Formula; Symmetry; Case; measured; Theory; Remark; Result
Mo3N2; R-3m; -; -; HSE12s; -; calculated band gap 0.0 eV
CoAlCl6; -; sheet; -; r2SCAN+rVV10; -; VBM depth below vacuum 7.5 eV
Pd4Zn2GaSn; P4/mmm, tetragonal; neutral vacant Pd site, 32-atom cell, from the pure elements; -; r²SCAN; -; energy of formation 1.0 eV
Rh4Al3GaGe2; Cm; -; -; r²SCAN; -; "average distance from Ga to its 11 nearest neighbors 2.788 Å; average distance from Al to its 11 nearest neighbors 2.770 Å"
LaLuAl2O6; P4/mmm, tetragonal; -; -; MACE-MPA-0 (machine-learned potential); -; enthalpy of mixing ΔH_mix from the Pm-3m end members LaAlO3 and LuAlO3 13.55 meV/atom
TaRuNiCu; Pmmm; Ti substituting for Ta, 1 in 8; -; GGA-PBEsol; -; N(E) within ~0.4 eV of EF 0.312 states/eV per atom
BaMgS2(100) slab; Pnma, orthorhombic; 3.6 Å film; -; r2SCAN+SOC; doubtful: it includes the strain energy of another functional's geometry; specific surface energy 0.6 J/m²
Sr2LaRh; R3m; (11-20) surface, 10.4 Å film; -; HSE; -; work function 2.5 eV
Pd3Se; I-4, tetragonal; -; -; r²SCAN; -; V/N 16 A^3/atom
Mn3TeO8; C2/m, monoclinic; N-on-O substitution (site 1 of 3), 4.17% N; -; r2SCAN+rVV10; not the ground state; "a-axis lattice constant 9.239 Å; cell parameter along the b axis 5.874 Å; lattice parameter c 4.623 Å; average distance from the dopant site to its 3 nearest neighbors 1.911 Å; relative change in volume per atom 0.673 %"
Cd3Se2Te; Imm2, orthorhombic; -; -; DFT-LDA; -; calculated Eg^dir 0.209 eV
Y5SbSe4; C2/m, monoclinic; Cl-on-Se substitution (site 2 of 2), 1 in 20; -; r2SCAN+SOC; -; N(E) within ~0.4 eV of EF 0.476 states/eV per atom
monoclinic Ga2S3; Cc, monoclinic; Rh-on-Ga substitution (site 2 of 2), 1 in 12; -; PET-OMat-S (machine-learned potential); -; ΔE_sub 2.6 eV
Zr2MoN3; C2/m; (100) surface, 17.1 Å film; -; r²SCAN; -; work function 3.6 eV
TiSn3S5Se3; P1, triclinic; neutral vacant S site (site 5 of 5), 24-atom cell, from the pure elements; -; r2SCAN+D3(BJ); -; energy of formation 1.5 eV
VSe2; P6_3/mmc, hexagonal; 2D sheet, 4 layers; VSe2 (P-3m1): work function 5 eV (film, 1 layer, 300 K, synchrotron photoemission); HSE06+D3(BJ); doubtful; work function 5.6 eV
Yb3Si5; P31m, trigonal; Ge-on-Si substitution (3-fold site), 1 in 15; -; HSE; doubtful; N(E) within ~0.4 eV of EF 0.379 states/eV per atom
L10 VRh; -; -; -; HSE12s; -; N(E) within ~0.4 eV of EF 0.818 states/eV per atom
Rb2YScS4; -; (11-20) surface slab, about 8 Å thick, with K for the outermost Rb; -; r²SCAN; -; VBM depth below vacuum 4.8 eV
Na2CaGeBr6; R3, rhombohedral; Te-on-Br substitution (site 1 of 2), 1 in 18; -; vdW-DF-C09; -; "total spin magnetic moment of the cell 1 Bohr magnetons; largest local spin magnetic moment μ_spin 0.792 Bohr magnetons"
MAX-phase Ti2GaN; -; Ta-on-Ti substitution, 1 in 16; -; PET-MAD-S 1.6 (machine-learned potential); -; ΔE_sub 1.2 eV
MnCoO4; C2/m, monoclinic; 2D sheet, 3 layers; -; rVV10; doubtful; "N(E) within ~0.2 eV of EF 0.446 states/eV per atom; spin polarisation in the vicinity of the Fermi level 95.75 %; largest local spin magnetic moment μ_spin 2.496 Bohr magnetons"
TaMo2Si6(110) slab; C2/m, monoclinic; 8.5 Å film; -; HSE; -; N(E) within ~0.2 eV of EF 0.275 states/eV per atom
Sc5Te3; P6_3/mcm, hexagonal; Zr-on-Sc substitution (8-fold site), 5% Zr; -; r2SCAN+rVV10; -; N(E) within ~0.4 eV of EF 0.784 states/eV per atom